sodium lanthanum hafnium oxide (NaLaHf2O6) (Amm2), pressure: 2 GPa / DFT-PBE / volume 13.7 A^3/atom
hafnium tungsten oxide (HfWO5) (Pmn21), (010) in-plane biaxial strain of -1% / PET-OMat-S (machine-learned potential) / total energy per atom referenced to zero strain 3.348 meV/atom / average in-plane stress (tensile positive) -3.778 GPa
RePtSb (F-43m), on the lattice of MnPtSb / DFT-PBEsol / avg. NN distance r_NN 2.659 Å / average nearest-neighbor distance at the 4-coordinate Re site 2.659 Å
Ba2CaTeO6 (I4/m) / HSE06@PBE / theoretical E_g^dir 4.769 eV
scandium indium nitride (Sc5InN6) (P2/m) / MACE-MPA-0 (machine-learned potential) / ΔH_f -1.59 eV/atom
HfMoZrWO8 (P2) / CHGNet 0.3.0 (machine-learned potential) (remark: without LO-TO splitting) / ω_max(Γ) 658 cm^-1
TaNb2V2N5 (R3m), at 6 GPa / DFT-PBEsol / DOS within ~0.2 eV of E_F 0.624 states/eV per atom
BiNbO4 (I-4m2) / SevenNet-l3i5 (machine-learned potential) / lowest zone-center optical phonon frequency (negative if imaginary) -174.3 cm^-1
YPt2Ga2 intermetallic (I4/mmm), (110) in-plane biaxial strain of -3% / DFT-PBE (remark: doubtful) / total energy per atom referenced to zero strain 7.278 meV/atom
yttrium scandium indium nitride (YSc2In2N5) (R3m), (0001) in-plane biaxial strain of +3% / DFT-PBE / cell parameter a 3.429 Å / unit-cell parameter c 39.28 Å / mass per unit volume 5.961 g/cm³ / avg. NN distance r_NN 2.350 Å / shortest Sc–neighbor distance in the first coordination shell 2.305 Å / maximum distance from Sc to its first-shell neighbors 2.370 Å
gold iodide (AuI) (P42/ncm), (001) in-plane biaxial strain of +1.5% / PBE0 / theoretical energy gap 2.72 eV
In2GaAlAs4 (Cm) / HSE06@PBE / theoretical energy gap 0.95 eV
antiferrodistortive SrTiO3 / GLLB-SC (remark: doubtful) / m_h* (harmonic average over directions) 1.669 m_e
Nb2CN (Imm2), +3% biaxial strain in the (010) plane, other dimensions held / DFT-PBE / DOS within ~0.2 eV of E_F 0.564 states/eV per atom / mean Fermi speed 3.199 10⁵ m/s / total energy per atom referenced to zero strain 40.61 meV/atom / average in-plane stress (tensile positive) 18.27 GPa
Ag4VO4 (I-4), +1% biaxial strain in the (100) plane / DFT-PBE / total energy per atom referenced to zero strain 0.681 meV/atom / average in-plane stress (tensile positive) 0.729 GPa
cadmium zinc sulfide (CdZn2S3) (P3m1), under uniaxial strain of -1.5% in the [11-20] direction / Stillinger-Weber (force field) / volume 21.2 A^3/atom
Co2PtNi intermetallic (P4/mmm) / RPBE / lowest zone-center optical phonon frequency (negative if imaginary) 130.3 cm^-1
GeSSe (P3m1) / PET-MAD-S 1.6+D3(BJ) (machine-learned potential) / second-order elastic constant C44 8.83 GPa / Voigt-Reuss-Hill Poisson ratio ν_VRH 0.290
Au4C2Ge (R3m), pressure: 3 GPa / DFT-r2SCAN (remark: doubtful) / density of states at the Fermi level 0.446 states/eV per atom
gamma-Ni, pressure: 12 GPa / DFT-PBEsol / volume 9.9 A^3/atom; vs observed: Ni (Fm-3m) at ambient pressure: volume 10.94 Å³/atom (diffraction)
Fe2CoZn intermetallic (P4/mmm) / revTPSS / total magnetic moment per atom 1.69 μB per atom
gallium titanium oxide (GaTiO3) (Pm-3m) / revPBE / volume 11.8 A^3/atom
SnSi3O8 (C2), -0.5% uniaxial strain along [001] / DFT (LDA) / maximum distance from Si to its first-shell neighbors 1.630 Å / average Poisson strain 0.011 %
2H-SiC, (0001) in-plane biaxial strain of +3% / DFT-PBE / ε_zz (z normal to the (0001) plane) -0.520 %